Compound & Symmetry & Case & Functional & Result & experimental value \\
\hline
TaWTi & P3m1 & - & PET-OMat-S (machine-learned potential) & lowest optical phonon at the zone centre (negative if imaginary) 48.95 cm⁻¹ & - \\
Al2PAs & P-4m2 & - & rev-vdW-DF2 & lowest optical phonon at the zone centre (negative if imaginary) 118.3 cm⁻¹ & - \\
NiAs-type scandium monotelluride & P6_3/mmc & - & PBE & lowest optical phonon at the zone centre (negative if imaginary) 117.4 cm⁻¹ & - \\
ordered Hf0.5Zr0.5 & P-6m2 & +2% biaxial strain in the (0001) plane & PBEsol & lowest optical phonon at the zone centre (negative if imaginary) 84.90 cm⁻¹ & - \\
ordered MoS0.5SeTe0.5 & P3m1 & +4.5% shear strain between [11-20] and [0001] & MACE-MPA-0+D3(BJ) (machine-learned potential) & lowest optical phonon at the zone centre (negative if imaginary) 16.44 cm⁻¹ & - \\
WSiC2 & R3m & - & PBEsol & lowest optical phonon at the zone centre (negative if imaginary) 132.5 cm⁻¹ & - \\
β-tin & I4_1/amd & -2.4% uniaxial strain along [110] & PET-OMAD-S (machine-learned potential) & lowest optical phonon at the zone centre (negative if imaginary) 40.90 cm⁻¹ & - \\
Co2Ni2SiGe & P3m1 & - & SevenNet-l3i5 (machine-learned potential) & lowest optical phonon at the zone centre (negative if imaginary) 110.8 cm⁻¹ & - \\
tetragonal perovskite barium titanate & - & +1% biaxial strain in the (100) plane, other dimensions held & r2SCAN & lowest optical phonon at the zone centre (negative if imaginary) -181.6 cm⁻¹; mean electronic relative permittivity 5.376; long-wavelength refractive index (mean over directions) 2.318 & unstrained BaTiO3 (perovskite, P4mm): refractive index 2.4; unstrained BaTiO3 (tetragonal perovskite, P4mm): electronic permittivity 5.3 (single crystal, ellipsometry) \\
SnSi3Ge4 & P-43m & - & MACE-MPA-0 (machine-learned potential) & lowest optical phonon at the zone centre (negative if imaginary) 79.55 cm⁻¹ & - \\
gallium-I & - & +2% uniaxial strain along [010] & PBEsol & lowest optical phonon at the zone centre (negative if imaginary) 69.37 cm⁻¹ & - \\
MoS2 (molybdenum disulfide) & - & ultrathin sheet, +0.8% biaxial strain in its plane & PBE & lowest optical phonon at the zone centre (negative if imaginary) 275.3 cm⁻¹ & - \\
VOCl (vanadium(III) oxychloride) & Pmmn & - & SevenNet-0+D3(BJ) (machine-learned potential) & lowest optical phonon at the zone centre (negative if imaginary) 63.38 cm⁻¹ & - \\
Sn2Ga2S5 & P-3m1 & - & LDA & lowest optical phonon at the zone centre (negative if imaginary) -30.68 cm⁻¹ & - \\
GeSnO3 & Amm2 & - & PBE & lowest optical phonon at the zone centre (negative if imaginary) -219.2 cm⁻¹ & - \\
ScPO4 (scandium phosphate) & I-4 & on the lattice of AlPO4 & r2SCAN & lowest optical phonon at the zone centre (negative if imaginary) 106.4 cm⁻¹ & - \\
ordered Sn0.5Ge0.5O2 & Cmmm & - & SevenNet-l3i5 (machine-learned potential) & lowest optical phonon at the zone centre (negative if imaginary) 122.0 cm⁻¹ & - \\
MgSnO2 & P3m1 & - & PBE & lowest optical phonon at the zone centre (negative if imaginary) 81.29 cm⁻¹ & - \\
HgZnSTe & R3m & - & PET-OMat-S (machine-learned potential) & lowest optical phonon at the zone centre (negative if imaginary) 33.42 cm⁻¹ & - \\
anti-CdI2-type tantalum hemicarbide & - & -1.5% biaxial strain in the (0001) plane, other dimensions held & LDA & lowest optical phonon at the zone centre (negative if imaginary) 137.1 cm⁻¹ & - \\
L10 TiGa & - & -2.4% biaxial strain in the (001) plane & PET-MAD-S 1.6 (machine-learned potential) & lowest optical phonon at the zone centre (negative if imaginary) 206.4 cm⁻¹ & - \\
InBeN & Cmce & - & PBEsol & lowest optical phonon at the zone centre (negative if imaginary) 48.69 cm⁻¹ & - \\
TiTaC2 & Pmmn & +4.5% shear strain between [001] and [100] & PET-MAD-S 1.6 (machine-learned potential) & lowest optical phonon at the zone centre (negative if imaginary) 100.6 cm⁻¹ & - \\
ScBa2TaO6 & Pmm2 & - & PBE & lowest optical phonon at the zone centre (negative if imaginary) -83.85 cm⁻¹; mean electronic relative permittivity 4.970; long-wavelength refractive index (mean over directions) 2.229 & - \\
Heusler Rh2CuSn & Fm-3m & +3.6% biaxial strain in the (001) plane & r2SCAN & lowest optical phonon at the zone centre (negative if imaginary) 144.1 cm⁻¹ & - \\
wurtzite SiGe & P63mc & +2.4% uniaxial strain along [11-20] & Tersoff (force field) & lowest optical phonon at the zone centre (negative if imaginary) 123.0 cm⁻¹ & - \\
w-indium nitride & - & +2.4% biaxial strain in the (0001) plane, other dimensions held & PET-OMat-S (machine-learned potential) & lowest optical phonon at the zone centre (negative if imaginary) 92.43 cm⁻¹ & - \\
CdPbAs2 & P-4m2 & at 4 GPa & PET-MAD-S 1.6 (machine-learned potential) & lowest optical phonon at the zone centre (negative if imaginary) 25.17 cm⁻¹ & - \\
Ga6P5As & P3m1 & +2.25% shear strain between [0001] and [1-100] & PBEsol & lowest optical phonon at the zone centre (negative if imaginary) 44.51 cm⁻¹ & - \\
ordered Ge0.125Si0.875 & P-43m & +2% uniaxial strain along [111] & MACE-MPA-0 (machine-learned potential) & lowest optical phonon at the zone centre (negative if imaginary) 130.8 cm⁻¹ & - \\
TiSi & Cmmm & +1.12% shear strain between [010] and [001] & PBEsol & lowest optical phonon at the zone centre (negative if imaginary) 143.5 cm⁻¹ & - \\
W2SSe3 & P3m1 & +1.5% biaxial strain in the (0001) plane & PBE+D3(BJ) & lowest optical phonon at the zone centre (negative if imaginary) 25.89 cm⁻¹ & - \\